Calculated properties

When Co (P63/mmc) is measured, the ordered moment is 1.71 μB (powder, for Co). Calculations on hcp Co (P6₃/mmc) (FM configuration) with HSE yield a mean density of states in a window of roughly ±0.4 eV centred on EF of 0.502 states/eV per atom, a DOS spin polarization near EF of -65.19 % and a largest atomic spin magnetic moment of 1.813 Bohr magnetons.
Calculations on C₈H₅NiS₅ (P2₁) (under 3 GPa) with HISS yield a largest atomic spin magnetic moment of 0.613 Bohr magnetons.
With PET-MAD-S 1.6 (machine-learned potential), we obtain for HfVMo2N4 (P3m1) (remark: without LO-TO splitting) a maximum zone-center phonon frequency (no LO-TO splitting) of 558 1/cm.
With r²SCANh, we obtain for ZrP₂O₆H₂ (P3̄m1) (-1.6% biaxial strain parallel to (0001)) a theoretical bandgap of 6.11 eV.
Calculations on intermetallic Au₃Cu₄In₂ (C2/m) (at the lattice parameters of Au₃Ag₄In₂) with GGA-PBEsol yield a mean density of states in a window of roughly ±0.2 eV centred on EF of 0.335 states/eV per atom.
With GGA-PBEsol, we obtain for InB6As7 (R3) a ΔEf of 0.09 eV atom⁻¹.
With PBEsol+D3, we obtain for Rb₂K₂ZnP₂ (rubidium potassium zinc phosphide) (R3̄m) a ΔEf of -0.40 eV atom⁻¹.
With PBEsol+DMFT, we obtain for Sr₂PtNiO₆ (strontium platinum nickel oxide) (R3̄) (-1% biaxial strain parallel to (112̄0)) a theoretical bandgap of 0.00 eV.
Calculations on intermetallic Mn₂ZnAu₃ (Cmmm) with GGA-PBEsol yield a mean density of states in a window of roughly ±0.4 eV centred on EF of 0.530 states/eV per atom and a largest atomic spin magnetic moment of 3.763 Bohr magnetons.
With rigid-ion Morse (force field), we obtain for cubic ZrBaO₃ (-3% (110) biaxial strain, out-of-plane dimension fixed) a strain energy Es of 39.18 meV/atom and a mean in-plane stress σ∥ (positive = tensile) of -15.36 GPa.
Measurements on UB2C (R-3m) find a band gap of 0 eV (β, rhombohedral, a metal, no gap). Calculations on UB₂C (R3̄m) with LDA yield a theoretical bandgap of 0.00 eV.
Experiment gives Mg3Nb6O11 (P-3m1) a = 6.042, c = 7.468 Å (diffraction). Calculations on Mg₃Nb₆O₁₁ (magnesium niobium oxide) (P3̄m1) with HSE yield a lattice constant a of 6.024 Å, a c-axis length of 7.440 Å, a calculated density of 5.727 g/cm^3, an average nearest-neighbor distance of 2.036 Å, a shortest O–neighbor distance in the first coordination shell of 1.972 Å and a maximum distance from O to its first-shell neighbors of 2.211 Å.
With r²SCAN, we obtain for La₂SmO₄Cl (P4/mmm) a mean density of states in a window of roughly ±0.2 eV centred on EF of 0.611 states/eV per atom, a DOS spin polarization near EF of 100 %, a second-order elastic constant C11 of 134.3 GPa, a second-order elastic constant C12 of 73.45 GPa, a second-order elastic constant C13 of 19.53 GPa and a second-order elastic constant C33 of 73.70 GPa.
With GGA-PBEsol, we obtain for TiFe2CoNi (P4mm) a mean density of states in a window of roughly ±0.2 eV centred on EF of 1.151 states/eV per atom, a DOS spin polarization near EF of -60.93 % and a largest atomic spin magnetic moment of 2.792 Bohr magnetons.
With HSE, we obtain for CuGa2Te4 (C2) a theoretical bandgap of 0.00 eV.
Calculations on PtVS₂Se₂ (Pm) (at the lattice parameters of TaPtS₂Se₂) with rev-vdW-DF2 yield a theoretical bandgap of 0.00 eV.
Calculations on intermetallic CoCu₂Al₃ (P3̄m1) with MACE-MPA-0 (machine-learned potential) yield a mean atomic volume of 12.5 Å3/atom.
With GGA-PBEsol, we obtain for intermetallic FeNiAl₂ (P4/mmm) a mean density of states in a window of roughly ±0.2 eV centred on EF of 0.564 states/eV per atom and an average electron speed at the Fermi level of 3.062 10⁵ m/s.
Calculations on Rb2KCu3Sb2 (R-3m) with PBEsol+D3(BJ) (remark: doubtful: it includes the strain energy of another functional's geometry) yield a ΔEf of -0.07 eV atom⁻¹.
Calculations on Mg₄Ta₂O₉ (magnesium tantalum oxide) (P3̄) with SCAN (remark: doubtful: it includes the strain energy of another functional's geometry) yield an energy relative to the P3̄c1 ordering with 50% unlike pairs of 199.8 meV/atom.
With HSE, we obtain for CrAuSe₄ (chromium gold selenide) (P2/m) (↑↑↓ spin order) a largest atomic spin magnetic moment of 3.073 Bohr magnetons.
Calculations on Ga4SbN3 (P63mc) with r²SCAN yield a mean atomic volume of 15.0 Å3/atom.
With PET-OMAD-S (machine-learned potential), we obtain for Cu4Al (P213) (+1% biaxial strain in the (110) plane) a mean atomic volume of 12.2 Å3/atom.
Calculations on intermetallic Sc₆FeAl₂ (P6̄2m) with GGA-PBEsol yield a ΔEf of -0.25 eV atom⁻¹.
With r²SCAN+SOC, we obtain for intermetallic Mg₅ZrTa₃ (C2) a mean density of states in a window of roughly ±0.4 eV centred on EF of 0.546 states/eV per atom.
Calculations on ordered AlAs₀.₂Sb₀.₈ (I4̄) with r²SCAN yield a calculated density of 4.121 g/cm^3, an average nearest-neighbor distance of 2.576 Å, a lattice constant a of 9.610 Å, a c-axis length of 6.080 Å and an average nearest-neighbor distance at the 4-coordinate Al site of 2.634 Å.
Calculations on Rh3Zn2Sb (P-3m1) (-1.6% uniaxial strain along [11-20]) with GGA-PBEsol yield a mean density of states in a window of roughly ±0.2 eV centred on EF of 0.410 states/eV per atom.
Calculations on Sn₂SbTeSe₃ (C2) with vdW-DF-C09 (remark: doubtful: it includes the strain energy of another functional's geometry) yield a ΔEf of -0.29 eV atom⁻¹.
Calculations on KBaP (potassium barium phosphide) (F4̄3m) (+2.4% biaxial strain parallel to (110)) with LDA yield a hole effective mass (harmonic mean over directions) of 1.092 m_0, a strain energy Es of 5.734 meV/atom and a mean in-plane stress σ∥ (positive = tensile) of 1.113 GPa.
Calculations on C₁₂H₈N₂Te₄ (P1̄) with r²SCAN+D3(BJ) yield a mean density of states in a window of roughly ±0.4 eV centred on EF of 0.086 states/eV per atom.
Calculations on intermetallic Mn₄Co₈SnPb₃ (Pm3̄m) (-0.8% axial strain in the [001] direction) with PBEsol+DMFT yield a largest paramagnetic-state d-shell local moment at long times of 3.623 Bohr magnetons and a max. d-shell μ_inst of 3.755 Bohr magnetons.
Calculations on NiRbO₆I (P312) (under 6 GPa) with r²SCAN yield a strong optical absorption onset E_onset at 10 μm⁻¹ of 2.062 eV, a power reflection coefficient at 589 nm of 27.94 % and a refractive index at 589 nm of 3.124.